PBEsol+SOC gives CuIrNiAl (No. 47) a density of states within about 0.2 eV of the Fermi level of 0.435 states/eV per atom.

GGA-PBEsol predicts that LiNbRhTl (No. 216) has a bulk modulus of 150 GPa.

HSE06+BSE predicts that CSe (No. 62) (external pressure of 1 GPa) has a binding energy of the lowest direct exciton of 1.268 eV and an energy of the lowest bright exciton of 2.618 eV.

HSE gives monoclinic Ga₂S₃ (No. 9) (under biaxial strain of +2.4% in the (001) plane) a lattice constant a of 11.55 Å, a lattice constant b of 6.624 Å, a lattice constant c of 7.066 Å, a density of 3.402 g/cm³, a mean distance to the nearest neighbour of 2.251 Å and a shortest distance from Ga to its first shell of neighbours of 2.208 Å. Measurements on Ga2S3 (Cc) find a = 11.121, b = 6.409, c = 7.012 Å (powder, synchrotron X-ray diffraction, on the paper's own axes). Measurements on unstrained Ga2S3 (Cc) find a density of 3.7 g/cm³.

r²SCAN predicts that TiMoAs₂ (No. 26) has a lattice constant a of 3.426 Å, a lattice constant b of 6.404 Å, a lattice constant c of 6.101 Å, a density of 7.285 g/cm³, a mean distance to the nearest neighbour of 2.510 Å and a shortest distance from Ti to its first shell of neighbours of 2.500 Å.

HSE predicts that Rb₂MgH₄ (No. 139) has a calculated band gap of 4.4 eV.

r²SCAN predicts that PtAuO₂ (No. 10) has a volume of 14 Å³/atom.

PET-OMat-S (machine-learned potential) gives ordered ZnS₀.₅Se₀.₅ (No. 36) a volume of 22 Å³/atom.

GGA-PBEsol gives SrRuO3 (Pnma) a formation energy of -1.9 eV/atom.

r²SCAN predicts that Mg2Be4Se3Te3 (P3m1) (on the lattice of Cd2Be4Se3Te3) has a calculated band gap of 1.7 eV.

PBEsol+DMFT predicts that ScHf₂Fe₉ (No. 166) (+4.5% equibiaxial strain in (0001), other strain components zero) has a largest lasting moment of a d shell in the paramagnet of 1.513 μB, a largest instantaneous moment of a d shell of 2.240 μB and a mass enhancement of the quasiparticles of 2.833.

GGA-PBEsol gives BaAuAg (No. 12) (uniaxially strained by -1.5% along [100]) a calculated band gap of 0.0 eV.

mBEEF predicts that AgInSn (No. 12) (uniaxially strained by -2% along [001]) has a calculated band gap of 0.0 eV.

HSE06+BSE predicts that SnGeIn₂O₅ (No. 156) has a median energy of the optical transitions of 3.858 eV.

BEEF-vdW predicts that Sn3SSeTe (C2/m) (C2 order with 57% unlike pairs) has a calculated band gap of 0.0 eV.

HSE predicts that Na3TaF8 (C2/c) (+2% biaxial strain in the (100) plane) has a calculated band gap of 7.1 eV.

TASK gives BaMgTe₂ (No. 123) a mean electron effective mass of 0.28 m_e.

GGA-PBEsol predicts that InScSe2 (P4/mmm) has a volume of 23 Å³/atom.

r²SCAN gives In₃AlP₂Sb₂ (No. 156) (under biaxial strain of -0.5% in the (10-10) plane) a lattice constant c of 14.24 Å, a density of 4.903 g/cm³, a mean distance to the nearest neighbour of 2.584 Å, a shortest distance from In to its first shell of neighbours of 2.557 Å, a longest distance from In to its first shell of neighbours of 2.825 Å and a strain normal to the (10-10) plane of 0.457 %.

GGA-PBEsol gives TaPd₆Al (No. 123) (uniaxially strained by +2% along [001]) a density of states within about 0.2 eV of the Fermi level of 0.117 states/eV per atom, an energy relative to the unstrained cell of 3.630 meV/atom and a uniaxial stress, positive in tension of 4.049 GPa.

HSE predicts that Li₁₄MnCuO₉ (No. 143) (under biaxial strain of +1% in the (0001) plane) has a net magnetic moment of 0.2 μB/atom.

GGA-PBEsol predicts that MgAuCl₃ (No. 148) has a calculated smallest direct gap of 2.302 eV.

RS-DDH predicts that Zn₂GaPN₄ (No. 82) has a calculated smallest direct gap of 4.588 eV.

r2SCAN+D3(BJ) gives SeO₂ (No. 15) a calculated band gap of 3.0 eV.

WC gives ordered Mg₀.₄Hg₀.₆Te (No. 119) (remark: doubtful: the gap is so narrow that the bands may be inverted) a hole mass (harmonic mean over directions) of 0.072 m_e.

PBEsol+SOC gives Nb₃CrAl₂Si₂ (No. 156) a density of states within about 0.2 eV of the Fermi level of 0.639 states/eV per atom.

r²SCAN predicts that Si₂CGe (No. 26) has a longest distance from C to its first shell of neighbours of 1.994 Å.

BEEF-vdW predicts that NbAlN (P4/nmm) has a volume of 12 Å³/atom.

r²SCAN gives Tl₂CdPbS₄ (No. 132) a density of 7.017 g/cm³, a mean distance to the nearest neighbour of 2.778 Å, a lattice constant a of 7.697 Å and a lattice constant c of 6.843 Å.

GGA-PBEsol gives Mg₃PbSe₂Te₂ (No. 42) a formation energy of -0.8 eV/atom.

PET-OMat-S (machine-learned potential) predicts that Sc₂OsAu (No. 123) has a formation energy of -0.7 eV/atom.

PET-OMat-S (machine-learned potential) gives Co2PtPd (Pmmm) a shear modulus (Hill average) of 88.76 GPa, a Young's modulus (Hill average) of 222.2 GPa, a Poisson's ratio (Hill average) of 0.252, a longitudinal speed of sound in a polycrystal of 4.532 km/s, a transverse speed of sound in a polycrystal of 2.611 km/s and an elastic Debye temperature of 363.7 K.